formula  symmetry  case  method  remark  result  experimental value
RbBaBiF6  P-6, no. 174  -  r²SCAN  -  density 6.14 g/cm³; energy above competing phases 19 meV/atom; cohesive energy 4.38 eV/atom  -
Be4Al5B11O28  P1  -  r²SCAN  -  volume 8.3 Å³/atom  -
crystal of BP with beryllium doping of 10^18.1 per cm³, thermally annealed at 700 °C following 1100 °C growth at anion share 0.5 under hydrogen at 10^−1 bar  -  -  VASP (PBEsol with hybrid band edges)  -  log10 of the holes per cm³ 17.87; acceptor level 0.0792 eV; log10 of the solubility per cm³ 18.90; supersaturation -0.414 eV  -
WS2:Nb (N_Nb = 10^20.6 cm⁻³, T_growth = 900 °C, anion share = 0.8)  -  -  Ours   (r2SCAN)  -  log10 of the holes per cm³ 20.60; acceptor level 0.110 eV; log10 of the solubility per cm³ 20.74; supersaturation -0.100 eV  -
NaReN2  R3m, no. 160  (0001)-oriented surface, different surface termination  r²SCAN  may be polar  surface energy 2.48 J/m2  -
GaSe:Be (N_Be = 10^15.3 cm⁻³, T_growth = 600 °C, anion share = 0)  -  -  Ours   (r2SCAN)  -  log10 of the holes per cm³ 15.16; acceptor level 0.178 eV; log10 of the compensating charge per cm³ 14.24; log10 of the solubility per cm³ 17.08; supersaturation -0.450 eV  -
BaGa2SiTe6  I422  (110) surface  r2SCAN+rVV10  -  surface energy 0.34 J/m2  -
SnSe with 10% SnS, doped with 10^18.55 cm⁻³ Li, grown at 400 °C with anion share 0.85  -  -  Ours   (r2SCAN)  -  log10 of the holes per cm³ 19.62  -
Pt3Sn on Ir(111) at 180 °C and −1.5% strain  -  -  VASP (RPBE)  -  lowest exchange energy with the second layer 0.77 eV; M-CO stretch of atop CO 489 cm⁻¹; desorption temperature 189 K; CO coverage 0.00 ML  -
defect chalcopyrite ZnGa2Se4  -  (102)-oriented surface  r2SCAN+rVV10  -  semilocal ionisation energy 6.25 eV; semilocal electron affinity 4.19 eV  -
BaGa2H2  P-3m1, no. 164  -  r2SCAN+rVV10  -  net magnetic moment 0.00 μB/atom  -
LaNi2  P6/mmm  -  r²SCAN  -  largest atomic moment 0.42 μB; magnetisation 0.00 T; size of the spin polarisation at Fermi level 0.0 %; lead of parallel spins over the best other order -6 meV per magnetic atom  -
LiPbP3O9  P-1, no. 2  -  HSE  -  calculated band gap 6.14 eV  -
TiC/HfO2 (2.8 nm)/SiO2 (0.6 nm) stack with 2 Ta in the cap plane, 3 vacancies in the oxygen plane and 4 vacancies in the contact plane  -  -  GGA-PBE  -  work of separation 10.3 J/m²  -
α-PbSnF4  P4/nmm, no. 129  -  r²SCAN  -  density 6.84 g/cm³; energy above competing phases 4 meV/atom; cohesive energy 4.09 eV/atom  density 6.57 g/cm³ (tetragonal, X-ray density)
ScZr2Po4Te2  C2/m, no. 12  -  r2SCAN+rVV10  -  volume 32.2 Å³/atom  -
WC on 2.6 nm HfO2 and 0.7 nm SiO2, cap plane with 1 Sc  -  -  Ours   (PBE)  -  threshold voltage -0.0998 V; log10 of the gate leakage -5.48 A/cm²; channel charge 11.2 10¹²/cm²; effective work function 4.12 eV; work of separation 2.86 J/m²  -
BaZnBiSb  I4/mmm  (103) surface  r2SCAN+rVV10  -  surface energy 0.60 J/m2  -
Si: silicon with 2 Na and 1 H added, and 1 Si removed, in charge state −1, structure 91fd56  -  -  r²SCAN  -  energy from the start -0.86 eV  -
BaNiSn3  I4mm, no. 107  -  GGA-PBE  -  density 7.00 g/cm³; energy above competing phases -24 meV/atom; cohesive energy 3.71 eV/atom; states at Fermi level 0.41 per eV per atom  -
ThPtZn  Pnma  -  GGA-PBEsol  -  density 13.47 g/cm³; states at Fermi level 0.54 per eV per atom  -
MgGa  I41/a  (100) surface, another cut  r²SCAN  -  surface energy 0.68 J/m2  -
slab of platinum on rhenium on ruthenium (0001) subjected to −0.2 percent strain at 190 °C  -  -  VASP (RPBE)  -  d-band centre -2.75 eV; lowest exchange energy with the second layer 1.08 eV; CO adsorption energy -0.889 eV; M-CO stretch of atop CO 445 cm⁻¹; C-O stretch of atop CO 2069 cm⁻¹  -
Pb2(BF4)F3  Cm, no. 8  -  HSE06+D3  -  volume 15.4 Å³/atom  -
PaO(PO4)  C2/c, no. 15  -  r²SCAN  -  net magnetic moment 0.00 μB/atom  -
CaThGe3  P-4m2, no. 115  -  r²SCAN  -  volume 23.7 Å³/atom  -
YAu  Cmcm  (130) surface  r2SCAN+rVV10  -  work function 3.38 eV  -
In2TeO6  P312, no. 149  -  HSE  -  calculated band gap 2.69 eV  -
MgAl2Se4  I-4, no. 82  -  r2SCAN+rVV10  -  volume 25.1 Å³/atom  -
doped Ga2AsP layer (d = 1 µm, N = 1·10¹⁵ cm⁻³)  -  -  diode avalanche simulation with ionisation coefficients from HSE06-matched PBE bands and PBE phonons  -  breakdown voltage 43.5 V  -
PbVO3Cl  P2_1/c, no. 14  -  HSE  -  calculated band gap 2.80 eV  PbVO3Cl (Pnma): band gap 2.25 eV (powder, diffuse reflectance)
H–Si(CH2)(NH)–O–Si–OH dimers at +2% strain  -  -  Quantum ESPRESSO (PBE, equivalent core)  -  N 1s shift -1.11 eV; Si 2p shift of the right atom 1.77 eV  -